{"compound": "Co7 Ni3", "space_group": "C2/m", "method": "EAM (force field)", "shear modulus (VRH average) [GPa]": 68.47, "Young's modulus (Voigt–Reuss–Hill average) [GPa]": 182.2, "Hill-averaged Poisson ratio": 0.330, "polycrystalline longitudinal elastic wave velocity vl [km/s]": 5.532, "S-wave velocity of the polycrystalline material [km/s]": 2.786, "elastic Debye temperature θD [K]": 417.2}
{"compound": "Hf5 N8 Sn1", "space_group": "F4̄3m", "method": "DFT (PBEsol)", "harmonic average of the effective mass of holes over crystal directions [m₀]": 0.557, "shear modulus (VRH average) [GPa]": 100.4, "Young's modulus (Voigt–Reuss–Hill average) [GPa]": 261.1, "C11 [GPa]": 320.0, "C12 [GPa]": 166.4}
{"compound": "Te4 V3", "space_group": "C2/m", "method": "DFT (PBEsol)", "lattice parameter a [Å]": 14.01, "unit-cell parameter b [Å]": 3.563, "cell parameter along the c axis [Å]": 6.570, "volumetric mass density [g/cc]": 7.467, "average nearest-neighbor distance [Å]": 2.644, "lattice parameter β (conventional cell) [°]": 115.9, "experiment": "a = 14.099, b = 3.715, c = 6.687 Å (single crystal, single-crystal diffraction, on the paper's own axes)"}
{"compound": "Na2Se5", "space_group": "C2/m", "method": "MGGAC", "calculated E_gap [eV]": 1.2}